{"formula": "ClNPb2", "sg": "P-4m2", "xc": "DFT-LDA", "average DOS within approximately ±0.2 eV of the Fermi level [states/eV per atom]": 0.480, "average electron speed at the Fermi level [10⁵ m/s]": 3.457}
{"formula": "BiSbTe3", "sg": "Pmc2_1", "case": "-0.8% biaxial strain in the (001) plane", "xc": "PBE+D3(BJ)", "theoretical bandgap energy [eV]": 0.3}
{"formula": "InAg3Li4S4", "sg": "P-43m", "xc": "DFT-LDA", "heat of formation [eV per atom]": -0.7}
{"formula": "δ-NTi", "xc": "PW91", "average DOS within approximately ±0.2 eV of the Fermi level [states/eV per atom]": 0.428, "average electron speed at the Fermi level [10⁵ m/s]": 6.969}
{"formula": "As3In5P2", "sg": "Imm2", "xc": "r2SCAN meta-GGA", "average electron effective mass [m_e]": 0.03}
{"formula": "AlB3N4", "sg": "Imm2", "xc": "PBE+D2", "theoretical bandgap energy [eV]": 2.3}
{"formula": "GeMgN2", "sg": "R3m", "xc": "r2SCAN meta-GGA", "remark": "doubtful", "hole effective mass (harmonic mean over directions) [m_e]": 0.556}
{"formula": "CdHgSSe", "sg": "P3m1", "case": "+1.6% uniaxial strain along [0001]", "xc": "MACE-MPA-0 (machine-learned potential)", "strain energy Es [meV/atom]": 1.400, "applied uniaxial stress (σ > 0 for tension) [GPa]": 0.993}
{"formula": "FeNi3", "sg": "I4/mmm", "case": "+0.75% uniaxial strain along [110]", "xc": "DFT (PBE)", "unit-cell parameter a [Å]": 3.555, "unit-cell edge length c [Å]": 7.047, "mass per unit volume [g cm⁻³]": 8.650, "mean nearest-neighbour distance [Å]": 2.503, "smallest first-neighbour distance of iron [Å]": 2.503, "distance from iron to the furthest atom in its first coordination sphere [Å]": 2.523}
{"formula": "NTa", "sg": "P6_3/mmc", "case": "-4.5% biaxial strain in the (0001) plane, other dimensions held", "xc": "r2SCAN+rVV10", "average DOS within approximately ±0.2 eV of the Fermi level [states/eV per atom]": 0.176, "average electron speed at the Fermi level [10⁵ m/s]": 6.284, "strain energy Es [meV/atom]": 131.7, "average in-plane stress (tensile positive) [GPa]": -48.20}
{"formula": "CsCu2Br3", "sg": "Cmcm", "xc": "revPBE+D3(BJ)", "theoretical minimum direct energy gap [eV]": 1.841, "experiment": "optical gap 3.89 eV (powder, photoluminescence excitation peak at room temperature)"}
{"formula": "wurtzite AlSb", "sg": "P6_3mc", "case": "-3% biaxial strain in the (0001) plane", "xc": "DFT-LDA", "cell volume per atom [Å³/atom]": 27, "experiment": "unstrained AlSb (F-43m): volume 28.86 Å³/atom (diffraction)"}
{"formula": "Ag2Cd", "sg": "I4/mmm", "case": "-1.5% biaxial strain in the (001) plane", "xc": "PET-OMAD-S (machine-learned potential)", "softest optical mode frequency at q = 0 (negative if unstable) [cm^-1]": 125.1}
{"formula": "3C-CSi", "xc": "GFN1-xTB (tight binding)", "hole effective mass (harmonic mean over directions) [m_e]": 0.726, "experiment": "hole mass 0.45 m_e (3C)"}
{"formula": "Na3As-type Li3P", "xc": "DFT (PBEsol)", "softest optical mode frequency at q = 0 (negative if unstable) [cm^-1]": 128.0}
{"formula": "Rb4IrAuC4", "sg": "P-3m1", "xc": "DFT (PBEsol)", "theoretical bandgap energy [eV]": 0.6}